DFT results

[HSE06 hybrid DFT] HfPt7 (space group Fm-3m) (remark: without LO-TO splitting): maximum zone-center phonon frequency (no LO-TO splitting) = 191 cm-1
[r2SCAN meta-GGA] Ti4ZnInO2 (space group P-6m2), (10-10) in-plane biaxial strain of -2.4%: theoretical band gap Eg = 0.0 eV
[PBEsol+DMFT] TiSiTaC3 (space group Imm2): largest screened d-shell local moment in the paramagnetic phase = 0.071 μB, largest instantaneous d-shell magnetic moment = 1.498 μB, QP mass enhancement = 1.034
[DFT (PBEsol)] ErPtBi (space group F-43m), (001) in-plane biaxial strain of -2%: atomic volume = 24 A^3/atom
[r2SCAN meta-GGA] Ba2CuZn (space group R3m) (remark: without LO-TO splitting): maximum zone-center phonon frequency (no LO-TO splitting) = 134 cm-1
[B3LYP+SOC] CsRbLi2HfSe4 (space group P2) (remark: doubtful: it includes the strain energy of another functional's geometry): E_mix (ref. Cs2Li2HfSe4 and Rb2Li2HfSe4, both C222) = 0.784 meV/atom
[MS-B86bl] Nb2As (space group I4/mmm): atomic volume = 17 A^3/atom
[DFT (PBEsol)] Ca2Ni3Sn (space group R-3m): electronic density of states near the Fermi level (within about 0.2 eV) = 0.598 states/eV per atom, polycrystalline shear modulus in the Voigt-Reuss-Hill approximation = 38.24 GPa, E_VRH = 100.6 GPa, elastic constant C11 = 148.0 GPa, elastic constant C12 = 46.89 GPa, elastic constant C13 = 66.23 GPa
[DFT (PBEsol)] PtPdCoNi (space group Imma): B0 = 231 GPa
[HSE06 hybrid DFT] W2GeSi3 (space group P4mm) (remark: without LO-TO splitting): maximum zone-center phonon frequency (no LO-TO splitting) = 453 cm-1
[PET-OMAD-S (machine-learned potential)] Hf4RhIn (space group P4/mmm), (001) in-plane biaxial strain of -1.2%: lowest q = 0 optical phonon frequency ν_opt (minus sign if imaginary) = 54.84 cm-1
[DFT (PBEsol)] cubic TiC, [001] axis strained uniaxially by +0.75%: electronic density of states near the Fermi level (within about 0.2 eV) = 0.149 states/eV per atom, ħω_p (directional average) = 3.570 eV, bare in-plane plasma frequency ωp,ab = 3.565 eV, Drude plasma frequency for light polarized along c = 3.580 eV, directionally averaged resistivity–mean free path product = 23.91 10⁻¹⁶ Ω m², basal-plane ρλ = 24.05 10⁻¹⁶ Ω m²
[MS-B86bl] ScN (space group P-6m2): atomic volume = 12 A^3/atom; vs experiment: ScN (Fm-3m): volume 10.94 Å³/atom (diffraction)
[SOGGA] Ba3MgO (space group Pm-3m): formation energy from the elements = -1.0 eV atom⁻¹
[PBEsol+DMFT] CaFeOS (space group P21), (100) in-plane biaxial strain of +1.2%: largest screened d-shell local moment in the paramagnetic phase = 3.795 μB, largest instantaneous d-shell magnetic moment = 3.824 μB
[r2SCAN+rVV10] Ge2S3Te (space group P3m1): atomic volume = 22 A^3/atom
[MACE-MPA-0 (machine-learned potential)] HfFeNiSi2 (space group I-4m2) (remark: without LO-TO splitting): maximum zone-center phonon frequency (no LO-TO splitting) = 463 cm-1
[HSE06 hybrid DFT] Nb3Ru4Cu (space group I4/mmm) (remark: without LO-TO splitting): maximum zone-center phonon frequency (no LO-TO splitting) = 288 cm-1
[HSE06+BSE] InSbF6 (space group C2/m), [100], [010] shear strain component = +2.25%: exciton binding energy (lowest direct state) = 0.955 eV, lowest optically allowed excitonic transition energy = 3.926 eV, n_BSE(589 nm) = 1.839
[DFT (PBEsol)] Ba2MgCrO6 (space group Fm-3m): electron band mass = 0.99 m_0
[r2SCAN meta-GGA] Li2BaSrP2 (space group P-3m1): electron band mass = 0.51 m_0
[r2SCAN meta-GGA] Hf2ZrN (space group Immm), in the unit cell of Hf2TiN: electronic density of states near the Fermi level (within about 0.2 eV) = 0.568 states/eV per atom, average vF = 3.907 10⁵ m/s, ħω_p (directional average) = 4.276 eV, directionally averaged resistivity–mean free path product = 13.77 10⁻¹⁶ Ω m²
[HISS] ZnSiO3 (space group P-1): theoretical minimum vertical band gap = 6.228 eV, mh* (harmonic average over directions) = 2.201 m_0, polycrystalline shear modulus in the Voigt-Reuss-Hill approximation = 32.86 GPa, E_VRH = 87.19 GPa, Poisson's ratio (Voigt–Reuss–Hill average) = 0.327, longitudinal sound velocity vl (polycrystalline) = 5.820 km/s
[DFT (PBEsol)] VAl2W3 (space group P4/mmm) (remark: without LO-TO splitting): maximum zone-center phonon frequency (no LO-TO splitting) = 345 cm-1
[r2SCAN meta-GGA] Sc2AlN (space group P63/mmc): formation energy from the elements = -1.3 eV atom⁻¹
[SevenNet-0 (machine-learned potential)] Cr2Te3Se (space group P21): polycrystalline shear modulus in the Voigt-Reuss-Hill approximation = 31.03 GPa, E_VRH = 73.02 GPa, highest Γ-point phonon frequency of the simulation cell = 193.6 cm-1, E_mix (ref. CrSe2 and CrTe2, both Pa-3) = 13.07 meV/atom, Poisson's ratio (Voigt–Reuss–Hill average) = 0.176, longitudinal sound velocity vl (polycrystalline) = 3.408 km/s
[PET-OMat-S (machine-learned potential)] Hf2AlC MAX phase (space group P63/mmc): B0 = 138 GPa
[TASK] MgCd2Cl6 (space group C2/m): electron band mass = 0.63 m_0
[r2SCAN meta-GGA] VSi2 (space group Cmcm) (remark: without LO-TO splitting): maximum zone-center phonon frequency (no LO-TO splitting) = 464 cm-1
[SCAN] ScZnGaGe (space group Pmmm): electronic density of states near the Fermi level (within about 0.2 eV) = 0.390 states/eV per atom, average vF = 6.847 10⁵ m/s
[HSE06 hybrid DFT] Co2RhNi3Mg6 (space group Immm), -1% biaxial strain in the (001) plane: theoretical band gap Eg = 0.0 eV
[HSE06 hybrid DFT] Sc2GaZr3N6 (space group C2/m): atomic volume = 11 A^3/atom